{"compound": "orthorhombic zinc germanium nitride", "system": "+1.5% [010] uniaxial strain", "method": "PBE", "volume [Å³ per atom]": 11.8, "observed": "unstrained ZnGeN2 (Pna21): volume 11.40 Å³/atom (diffraction)"}
{"compound": "In2GaAlP4", "space_group": "Cm", "method": "PBEsol", "volume [Å³ per atom]": 22.7}
{"compound": "Hf1 Si4 Ta2 Ti1", "space_group": "#25", "method": "rev-vdW-DF2", "remark": "doubtful: the cell isn't fully relaxed", "volume [Å³ per atom]": 16.3}
{"compound": "Ni1 Si2 Zr1", "space_group": "#31", "system": "-1.5% equibiaxial strain in (010)", "method": "MACE-MPA-0 (machine-learned potential)", "volume [Å³ per atom]": 14.1}
{"compound": "Si3 Ta1 W2", "space_group": "#8", "method": "r2SCAN", "volume [Å³ per atom]": 14.8}
{"compound": "Bi1 Cl6 Li1", "space_group": "#148", "method": "PET-OMat-S (machine-learned potential)", "volume [Å³ per atom]": 27.0}
{"compound": "Mo3 Se8 V1", "space_group": "#44", "method": "rev-vdW-DF2", "volume [Å³ per atom]": 20.3}
{"compound": "Si3 Ti1 V4", "space_group": "#140", "system": "-1.5% equibiaxial strain in (001)", "method": "PBE", "volume [Å³ per atom]": 13.2}
{"compound": "Mo2 Ni9 Ti1", "space_group": "#160", "system": "+0.5% [0001] uniaxial strain", "method": "PBEsol", "volume [Å³ per atom]": 11.5}
{"compound": "B1 C2 N1", "space_group": "#25", "system": "+1.5% [010] uniaxial strain", "method": "PBE", "volume [Å³ per atom]": 6.0}
{"compound": "Mo1 S4 Se4 W3", "space_group": "#8", "system": "+0.8% equibiaxial strain in (100)", "method": "GFN1-xTB (tight binding)", "volume [Å³ per atom]": 18.3}
{"compound": "N4 Nb2 Ti1 Zr1", "space_group": "#12", "system": "+1% [100] uniaxial strain", "method": "MACE-MPA-0 (machine-learned potential)", "volume [Å³ per atom]": 11.0}
{"compound": "Ge1 Hf1", "space_group": "#225", "method": "LDA", "volume [Å³ per atom]": 18.9}
{"compound": "WTiO4", "space_group": "Cmmm", "system": "+2% uniaxial strain along [001]", "method": "PET-MAD-S 1.6 (machine-learned potential)", "volume [Å³ per atom]": 10.9}
{"compound": "Bi1 In1 S1", "space_group": "#156", "method": "PBEsol", "volume [Å³ per atom]": 24.6}
{"compound": "Sr2MgIrO6", "space_group": "Fm-3m", "system": "+1% biaxial strain in the (111) plane", "method": "PET-OMat-S (machine-learned potential)", "volume [Å³ per atom]": 12.8}
{"compound": "MnFePtNi5", "space_group": "Immm", "method": "MACE-MPA-0 (machine-learned potential)", "volume [Å³ per atom]": 12.0}
{"compound": "NbWRu2O8", "space_group": "P2/m", "system": "-0.8% biaxial strain in the (100) plane", "method": "PBE", "volume [Å³ per atom]": 11.2}
{"compound": "AlBNP", "space_group": "Cm", "system": "+1% uniaxial strain along [001]", "method": "revPBE", "volume [Å³ per atom]": 12.3}
{"compound": "MgZn3Se4", "space_group": "P3m1", "method": "PBEsol", "volume [Å³ per atom]": 23.3}
{"compound": "orthorhombic NiGe", "space_group": "Pnma", "system": "-0.75% uniaxial strain along [100]", "method": "PET-OMat-S (machine-learned potential)", "volume [Å³ per atom]": 13.6, "observed": "unstrained NiGe (Pnma): volume 13.40 Å³/atom (diffraction)"}
{"compound": "cubic BaZrO3", "space_group": "Pm-3m", "system": "-3% biaxial strain in the (001) plane", "method": "PET-MAD-S 1.6+D3(BJ) (machine-learned potential)", "volume [Å³ per atom]": 14.1, "observed": "unstrained BaZrO3 (Pm-3m): volume 14.73 Å³/atom (diffraction)"}
{"compound": "C1 Ge2 O6", "space_group": "#21", "method": "MACE-MPA-0 (machine-learned potential)", "volume [Å³ per atom]": 13.4}
{"compound": "Ge1 O8 Si2 Zr1", "space_group": "#6", "method": "MACE-MPA-0 (machine-learned potential)", "volume [Å³ per atom]": 9.7}
{"compound": "Bi5 Sb3", "space_group": "#160", "system": "at 3 GPa", "method": "r2SCAN", "volume [Å³ per atom]": 32.3}
{"compound": "Co1 Ru1 Sb2 Si2", "space_group": "#160", "method": "PBEsol", "volume [Å³ per atom]": 17.1}
{"compound": "lanthanum scandate", "space_group": "#156", "method": "SevenNet-0 (machine-learned potential)", "volume [Å³ per atom]": 14.3, "observed": "LaScO3 (Pnma): volume 13.31 Å³/atom (diffraction)"}
{"compound": "Ni1 Si4 Ta1", "space_group": "#166", "method": "PBE", "volume [Å³ per atom]": 15.0}
{"compound": "O5 Ti1 W1", "space_group": "#107", "method": "LDA", "volume [Å³ per atom]": 17.1}
{"compound": "ZrHfS2Se2", "space_group": "P-3m1", "method": "PBE+D3(BJ)", "volume [Å³ per atom]": 22.9}
{"compound": "AgBiO2", "space_group": "P4mm", "method": "PBE+D3(BJ)", "volume [Å³ per atom]": 15.1}
{"compound": "As1 In3 N1 P1", "space_group": "#156", "method": "PET-MAD-S 1.6 (machine-learned potential)", "volume [Å³ per atom]": 22.9}